Crystal & Space group & Case & Functional & Calculated lowest direct band-gap energy E_dir [eV] & experimental value \\
\hline
monoclinic Al3GaN4 & C2/m & at 4 GPa & r2SCAN meta-GGA & 4.365 & Al0.75Ga0.25N (alloy, wurtzite, P63mc): band gap = 5.25 eV (film, 300 K, deep-UV photoluminescence) \\